Crystal & Space group & Method & Volume per atom [A^3/atom] & experiment \\
\hline
C14H20O3 & P-1 & r2SCAN+rVV10 & 7.8 & - \\
USc2Cs2Se6 & C2/m & r2SCAN+rVV10 & 32.1 & - \\
ZnLaBa2 & P4mm & DFT (r2SCAN) & 43.3 & - \\
NiRa2N2 & I4/mmm & DFT (r2SCAN) & 23.2 & - \\
PdRhTi2 & P4/mmm & DFT (r2SCAN) & 15.1 & - \\
Au2InGa3 & P-1 & DFT (r2SCAN) & 19.4 & - \\
C5H9AuBr3N & Pnma & r2SCAN+rVV10 & 14.0 & volume 14.95 Å³/atom (143 K, diffraction) \\
ordered ZrTa0.5Nb0.5Ge & Immm & DFT (r2SCAN) & 18.6 & - \\
NaCs2Cl3 & Cmcm & r2SCAN+rVV10 & 33.6 & - \\
In3PdRh2La3 & P-62m & DFT (r2SCAN) & 23.5 & - \\
HI2 & C2/m & r2SCAN+rVV10 & 36.6 & - \\
Fe11CrSi4 & R-3m & DFT (r2SCAN) & 11.1 & - \\
Ir2TaTiCa & I-4m2 & DFT (r2SCAN) & 20.0 & - \\
Sr2Rh3Pt & R-3m & DFT (r2SCAN) & 19.1 & - \\
FeLuKS3 & Cm & DFT (r2SCAN) & 24.5 & - \\
Np2UTl3Te6 & C2/m & r2SCAN+rVV10 & 35.7 & - \\
PtIrGe6S2 & P-1 & DFT (r2SCAN) & 19.3 & - \\
InCo2CrC & P4/mmm & DFT (r2SCAN) & 11.8 & - \\
RhCu2F6 & Pnnm & r2SCAN+U & 12.8 & - \\
Au3CuLa4 & Pmm2 & DFT (r2SCAN) & 27.2 & - \\
InCu3S4 & I-42m & DFT (r2SCAN) & 19.1 & - \\
Ga3Au2La2 & C2/m & DFT (r2SCAN) & 22.2 & - \\
RhTeS & P2_1/c & DFT (r2SCAN) & 20.0 & - \\
Mo15Nb & Pm-3m & DFT (r2SCAN) & 15.8 & - \\
K2UI2Cl4 & C2/m & r2SCAN+U & 37.5 & - \\
Al7NiLa2 & I4_1md & DFT (r2SCAN) & 20.1 & - \\
EuLi2GeO2S2 & C2 & DFT (r2SCAN) & 16.6 & - \\
Mn3IBr7 & Cm & r2SCAN+U+rVV10 & 28.4 & - \\
ordered Cs0.5K0.5B4O6F & P321 & DFT (r2SCAN) & 12.0 & - \\
C11H10Cl2N4OZn & Fdd2 & r2SCAN+rVV10 & 11.9 & - \\
Al4CuPt3Y2 & P-4m2 & DFT (r2SCAN) & 18.1 & - \\
Ru3Pr2Ge5 & Ibam & DFT (r2SCAN) & 18.4 & Ru3Pr2Ge5 (P4/mnc): volume 17.77 Å³/atom (298 K, diffraction) \\